DFT results

Task: estimate the r²SCAN result for GaCo₃Sc₂ (#166).
Answer: modulus of rigidity 60.6 GPa, Young's modulus of elasticity 156 GPa, Poisson ratio (ν) 0.29, crystal density 6.39 g/cm^3, inverse volume compressibility 123 GPa and elastic anisotropy index Aᵁ 0.41

Q: What does r²SCAN give for Zn₂Pd₃Sr₃ (#63)?
A: The unscreened Drude ħω_p is 3.26 eV, the lowest bare plasma energy over all polarisations is 2.55 eV, the energy of the lowest-lying plasmon is 6.80 eV, the plasmonic figure of merit −ε′/ε″ at 633 nm is 0.43, the opaque-surface solar absorptance α_sol is 40 % and the visible transmittance T_vis at a film thickness of 10 nm is 37 %.

Task: estimate the r²SCAN result for Tm4Os7Ge6 (Im-3m).
Answer: germanium 4p occupation number per atom 2.8 and occupied Ge 4p band center relative to the Fermi level -3.49 eV

Q: What does r²SCAN give for CuPd₈V₂ (#12)?
A: The vanadium 3d occupation number per atom is 3.7, the occupied V 3d band center relative to the Fermi level is -2.13 eV, the palladium 4d occupation number per atom is 9.3, the occupied Pd 4d band center relative to the Fermi level is -3.06 eV, the copper 3d occupation number per atom is 9.8 and the occupied Cu 3d band center relative to the Fermi level is -2.19 eV.

Q: What does r²SCAN give for PdIrTi₄ (#123)?
A: The mean Bader atomic volume of titanium is 12.4 Å³, the mean Bader atomic volume of iridium is 22.6 Å³ and the mean Bader atomic volume of palladium is 21.3 Å³.

Q: What does r²SCAN+rVV10 give for KAgBr6 (P-1)?
A: The electron effective mass m* is 0.36 m0.

Q: What does r²SCAN+rVV10 give for Pd₃CaBa₂Sb₄ (#115)?
A: The heat of formation is -0.9 eV per atom.

Q: What does r²SCAN give for Au₂Pd₃Mg₂ (#12)?
A: The mean Bader atomic volume of magnesium is 5.5 Å³, the mean Bader atomic volume of palladium is 18.7 Å³ and the mean Bader atomic volume of gold is 22.7 Å³.

Task: estimate the r²SCAN+U result for hollandite-type MnO₂.
Answer: maximum sphere-projected spin moment 2.59 μ_B, avg. spin splitting (VBM − 1 eV to VBM) 0.056 eV, avg. spin splitting (CBM to CBM + 1 eV) 0.045 eV and altermagnetic stabilisation energy, min E_other − min E_AM 4.3 meV per magnetic atom
In experiments on MnO2 (P42/mnm), the ordered moment is 2.34 μB (for Mn).

Q: What does HSE give for Mn₄(C₂O₄)(PO₄)₂·2H₂O (#14)?
A: The maximum magnitude of the atomic-sphere moment μ(Mn) is 4.23 μ_B.

Task: estimate the r²SCAN result for Rh6Ga5Sn (Cmmm).
Answer: imaginary dielectric function ε_2 (interband only) at 0.5 eV 26, imaginary dielectric function ε_2 (interband only) at 0.75 eV 13, imaginary dielectric function ε_2 (interband only) at 1 eV 16, imaginary dielectric function ε_2 (interband only) at 1.25 eV 17, imaginary dielectric function ε_2 (interband only) at 1.5 eV 14 and imaginary dielectric function ε_2 (interband only) at 2 eV 14

Q: What does r²SCAN+rVV10 give for Bi₃Ca₂Ba₂ (#12)?
A: The electron effective mass m* is 0.72 m0.